First-principles data

Si8TaZr3 [#21]; PET-OMat-S (machine-learned potential); K_0: 131 GPa
SnSiC2 [P63mc], -1.5% uniaxial strain along [11-20]; GGA-PBEsol; atomic volume: 12.9 A^3/atom
Al2O6YYb [#164], sheared by +1.2% between the [1-100] and [0001] axes; GGA-PBEsol; average nearest-neighbour interatomic distance: 1.925 Å; shortest Y–neighbor distance in the first coordination shell: 2.228 Å; longest Y bond length in the first coordination shell: 2.239 Å
NNi4 [#221], +0.5% biaxial strain parallel to (110); GGA-PBEsol; DOS within ~0.2 eV of E_F: 1.536 states/eV per atom; spin polarization near E_F: -47.44 %; largest atomic spin magnetic moment: 0.664 μB; E_strained − E_unstrained: 0.343 meV/atom; ⟨σ_∥⟩ (tension positive): 1.477 GPa
AlGaO3 [#155]; PBE0@PBE; computed electronic band gap: 6.22 eV [lab value: AlGaO3 (alloy, R-3c): band gap = 6.45 eV (film, XPS energy-loss onset)]
NbSSe3W [#156], -1% biaxial strain parallel to (0001); GFN1-xTB (tight binding); DOS within ~0.2 eV of E_F: 0.797 states/eV per atom; E_strained − E_unstrained: 1.640 meV/atom; ⟨σ_∥⟩ (tension positive): -1.484 GPa
O5SnW [#25]; GGA-PBE; mass density: 6.777 g/cm3; average nearest-neighbour interatomic distance: 1.877 Å; unit cell dimension a: 3.838 Å; length of lattice vector b: 7.831 Å; lattice parameter c: 6.237 Å; average of the 5 shortest interatomic distances from the Sn site: 2.058 Å
GePt2SiTi2 [#115]; AM05; computed electronic band gap: 0.86 eV
Si2TaV [#166]; optB88-vdW (remark: doubtful: it includes the strain energy of another functional's geometry); heat of formation: 0.01 eV per atom
ZrTiN2 [R-3m]; DFT-LDA; DOS within ~0.2 eV of E_F: 0.379 states/eV per atom
Ge11Sn5 [#25], +1.5% (010) biaxial strain, out-of-plane dimension fixed; r²SCAN; DOS within ~0.4 eV of E_F: 0.050 states/eV per atom
Mo2S3Sn2Te5 [#6]; r²SCAN (remark: doubtful: it includes the strain energy of another functional's geometry); heat of formation: -0.26 eV per atom
Al3AsB2N6 [#156]; rev-vdW-DF2; unit cell dimension a: 2.920 Å; lattice parameter c: 15.46 Å; mass density: 3.804 g/cm3; average nearest-neighbour interatomic distance: 1.738 Å; shortest B–neighbor distance in the first coordination shell: 1.519 Å; longest B bond length in the first coordination shell: 1.737 Å
WMoS4 [P-3m1], on the lattice of WMoSe4; optB88-vdW; computed minimum vertical band gap: 1.009 eV [lab value: unstrained Mo0.5W0.5S2 (alloy, P63/mmc): smallest direct gap = 1.86 eV (300 K, A exciton transition energy, exciton binding not added)]
GaAlAsSb [P3m1], +1% biaxial strain in the (0001) plane; GGA-PBEsol; atomic volume: 26.1 A^3/atom
InGa2B2As5 [I-4m2]; GGA-PBEsol; modulus of rigidity (Hill average): 50.72 GPa; Young's modulus (Voigt–Reuss–Hill average): 126.8 GPa; elastic stiffness c11: 158.1 GPa; elastic stiffness c12: 30.31 GPa; elastic stiffness c13: 57.96 GPa
Cr2SeTe [#156]; MACE-MPA-0 (machine-learned potential) (remark: not the ground state); atomic volume: 21.4 A^3/atom
MoN2Nb [#25]; r²SCAN; DOS within ~0.2 eV of E_F: 0.396 states/eV per atom; average Fermi velocity: 4.569 10⁵ m/s
Co3MoNb3Ru5 [#25], -1% axial strain in the [001] direction; GGA-PBE; unit cell dimension a: 3.765 Å; length of lattice vector b: 3.855 Å; lattice parameter c: 11.62 Å; mass density: 10.40 g/cm3; average nearest-neighbour interatomic distance: 2.642 Å; shortest Nb–neighbor distance in the first coordination shell: 2.567 Å
LiVP3O10H [C2]; GGA-PBE (remark: doubtful: it includes the strain energy of another functional's geometry); heat of formation: -2.08 eV per atom
HfN2W [#174]; GGA-PBEsol; elastic stiffness c33: 659.0 GPa; elastic stiffness c44: 182.6 GPa; Poisson's ratio ν_H in the Hill approximation: 0.255; speed of sound (longitudinal, polycrystalline): 6.154 km/s; transverse elastic wave velocity in the polycrystal: 3.531 km/s; Debye temperature derived from elastic moduli: 520.5 K
paraelectric LiNbO3; GGA-PBE; computed minimum vertical band gap: 2.757 eV [lab value: LiNbO3 (R3c): smallest direct gap = 4.0 eV (single crystal, 298 K, direct transition)]
GeO2SnSr6 [#44]; MACE-MPA-0 (machine-learned potential); heat of formation: -1.52 eV per atom
ScHf2Nb [Pmm2]; rSCAN; DOS within ~0.2 eV of E_F: 0.802 states/eV per atom; average Fermi velocity: 3.274 10⁵ m/s
Mn3GaN [Pm-3m], spins ferromagnetic; r²SCAN; total magnetic moment per atom: 1.55 Bohr magnetons per atom
BiSbTe3, atomically thin sheet; DFT-LDA; ionization potential: 5.47 eV
C2Ge2HfSi3 [#156], pressure: 6 GPa; GGA-PBE; DOS within ~0.2 eV of E_F: 0.358 states/eV per atom
AlAsBN [#160], -2.25% biaxial strain parallel to (0001); GGA-PBEsol; (0001) out-of-plane strain: 0.740 %
Au2BrI [R3m]; PET-OMat-S (machine-learned potential); atomic volume: 32.9 A^3/atom
Ge3Hf3N8 [#174]; PET-OMat-S (machine-learned potential); K_0: 141 GPa
K2SeBr6 [Fm-3m], +2% uniaxial strain along [110]; PBEsol+D3(BJ) (remark: doubtful); harmonic average of the effective mass of holes over crystal directions: 0.842 mₑ
Ba2BiTaO6 [Pmm2]; GGA-PBE; lowest optical phonon frequency at Γ (imaginary shown as negative): -29.91 1/cm; mean high-frequency relative permittivity: 4.617; static refractive index n(0) averaged over directions: 2.149